- 1T-stannic selenide (P3̄m1, trigonal), freestanding sheet, 4 layers: PBEsol+D3(BJ) ionization potential 5.99 eV
- GeSiO₄ (C222₁, orthorhombic), (110) surface, 5.1 Å film: HSE06@PBE ionization potential 9.82 eV
- Mo₂S₃Se (P2₁/m, monoclinic), freestanding sheet, 3 layers: r2SCAN+rVV10 (remark: doubtful) ionization potential 5.22 eV
- 2H-SnS2 (P-3m1), sheet, 2 layers: LDA ionization potential 6.83 eV [lab value: SnS2 (P-3m1): ionisation energy 6.44 eV (single crystal, 300 K, slight surface contamination, possible band bending, XPS)]
- scandium orthoaluminate (C2/m, monoclinic), (100) surface, 12.5 Å film: GGA-PBE ionization potential 6.44 eV
- barium tungsten oxide (I4₁/amd, tetragonal), (110) surface, 11.3 Å film: r²SCAN ionization potential 7.35 eV
- GaInS₂ (R3m, rhombohedral), freestanding sheet, 2 layers: vdW-DF (remark: doubtful) ionization potential 6.04 eV
- TiO2(B) (C2/m), (001) surface, 12.5 Å film: GGA-PBE ionization potential 7.04 eV [lab value: TiO2 (P42/mnm): ionisation energy 7.36 eV (single crystal, (001) face, photoelectron spectroscopy)]
- InScO₃ (R3̄, rhombohedral), (0001) surface, 4.7 Å film: r2SCAN+rVV10 ionization potential 5.53 eV
- 3R-MoS2 (R3m), sheet, 4 layers: LDA (remark: doubtful) ionization potential 5.39 eV [lab value: MoS2 (2H monolayer, P63/mmc): ionisation energy 6.02 eV (monolayer, UPS)]
- In₅As₄Sb (I4̄m2, tetragonal), (100) surface, 8.8 Å film: r²SCAN ionization potential 4.94 eV
- boron nitride (Fmm2, orthorhombic), freestanding sheet, 2 layers: revPBE ionization potential 5.66 eV
- PtHfSSe₃ (Cm, monoclinic), freestanding sheet, 1 layer: HSEsol (remark: doubtful) ionization potential 5.96 eV
- Li₂KPS₄ (I4̄2m, tetragonal), (100) surface, 6.5 Å film: GGA-PBE ionization potential 5.63 eV
- MoAsF (R3m, rhombohedral), freestanding sheet, 2 layers: GGA-PBE (remark: doubtful) ionization potential 5.74 eV
- 2H-aluminum monophosphide, (112̄0) surface, 5.8 Å film: r²SCAN ionization potential 6.00 eV
- Al3P2As (Imm2), (100) surface, 7.8 Å film: HSE ionization potential 6.15 eV
- hexagonal yttrium sesquioxide (P3̄m1, trigonal), (0001) surface, 5.8 Å film: HSE06@PBE ionization potential 7.59 eV
- AlGa₄Sb₅ (Imm2, orthorhombic), (100) surface, 8.8 Å film: GGA-PBE ionization potential 4.59 eV
- titanium orthosilicate (Pmn2₁, orthorhombic), (100) surface, 8.5 Å film: HSEsol ionization potential 7.45 eV
- Zn₂CdS₃ (I4̄m2, tetragonal), (100) surface, 7.9 Å film: HSE06@PBE ionization potential 6.71 eV
- gallium monosulfide (R3̄m, rhombohedral), freestanding sheet, 1 layer: r2SCAN+D3(BJ) ionization potential 6.53 eV [lab value: GaS (P63/mmc): ionisation energy 6.5 eV (ultraviolet photoemission in ultrahigh vacuum)]
- orthorhombic-I hafnium(IV) oxide (Pbca, orthorhombic), (001) surface, 15.1 Å film: GGA-PBEsol ionization potential 7.22 eV
- galena (lead monosulfide) (Fm3̄m, cubic), (001) surface, 11.9 Å film: r²SCAN ionization potential 4.64 eV [lab value: PbS (Fm-3m): ionisation energy 5 eV (photoemission threshold)]
- PbBrI (R3m), sheet, 3 layers: r²SCAN (remark: doubtful) ionization potential 7.08 eV
- HfZrO4 (Pmmn), (010) surface, 3.6 Å film: GGA-PBE ionization potential 6.21 eV
- tripotassium antimonide (P6₃/mmc, hexagonal), (0001) surface, 21.4 Å film: GGA-PBE ionization potential 2.36 eV [lab value: K3Sb (phase not stated): ionisation energy 2.6 eV (film, photoelectric threshold energy, photoemission threshold)]
- GeSn₂S₃Se₃ (Cm, monoclinic), freestanding sheet, 1 layer: r2SCAN+rVV10 (remark: doubtful) ionization potential 6.22 eV
- Cd₂HgS₂Se (P3m1, trigonal), (112̄0) surface, 8.4 Å film: HSE ionization potential 6.28 eV
- InSc₂YN₄ (I4/mmm, tetragonal), (100) surface, 9.3 Å film: r²SCAN ionization potential 3.79 eV
- WSSe (Cm, monoclinic), freestanding sheet, 2 layers: PBE+D3(BJ) (remark: doubtful) ionization potential 4.43 eV
- ZrHfSe₄ (C2/m, monoclinic), freestanding sheet, 2 layers: LDA ionization potential 5.69 eV